First-principles data

| compound | symmetry | case | method | result | experiment |
|---|---|---|---|---|---|
| Na$_{2}$AgTl$_{3}$S$_{6}$ | C2/m, No. 12 | biaxially strained by +1.5% in the (001) plane | PBEsol | average volume per atom 21.5 A^3/atom | - |
| FePt$_{2}$Ga | P4/mmm, No. 123 | - | HSE06 | electronic density of states near the Fermi level (within about 0.2 eV) 0.257 states/eV per atom; spin polarisation of the electronic states near the Fermi level -31.19 %; highest spin moment of any atom 3.502 μB | - |
| V4CrMn | P4/mmm | +2.4% biaxial strain in the (100) plane, other dimensions held | LDA | electronic density of states near the Fermi level (within about 0.2 eV) 0.832 states/eV per atom; ΔE vs. the undeformed cell 23.23 meV/atom; average in-plane stress (σ$_{xx}$ + σ$_{yy}$)/2 (tensile > 0) 12.70 GPa | - |
| NbW$_{2}$Al$_{6}$ | C222, No. 21 | under 6 GPa pressure | r²SCAN | average volume per atom 15.1 A^3/atom | - |
| BaPtSi3 | I4mm | - | r²SCAN | average volume per atom 19.7 A^3/atom | - |
| Co10NiPtAl4 | Imm2 | -3% uniaxial strain along [100] | PBEsol | distance from Ni to its farthest first-shell neighbor 2.567 Å; average lateral strain 1.035 % | - |
| GaBN$_{2}$ | P3m1, No. 156 | - | PBEsol | average volume per atom 8.6 A^3/atom | - |
| GeSe | Pm$\bar{3}$m, No. 221 | - | rSCAN | average volume per atom 20.7 A^3/atom | GeSe (Pnma): volume 22.57 Å³/atom (diffraction) |